Task: estimate the GGA-PBEsol result for Ru3Pt in #44 ((001) plane strained biaxially by +1.5%).
Answer: cell volume per atom 14 Å³/atom

Task: estimate the GGA-PBEsol result for Pb2CuWO6 in #87 (uniaxial [001] strain of +3%).
Answer: cell volume per atom 13 Å³/atom

Task: estimate the GGA-PBEsol result for cubic perovskite PTO (pressurized to 12 GPa).
Answer: cell volume per atom 11 Å³/atom
Experiment gives PbTiO3 (P4mm) at ambient pressure a volume of 12.63 Å³/atom (diffraction).

Q: What does r²SCAN give for B2 ZrRu in #221 ((001) plane strained biaxially by +1.2%)?
A: The cell volume per atom is 18 Å³/atom.
As measured, unstrained ZrRu (Pm-3m) has a volume of 17.21 Å³/atom (diffraction).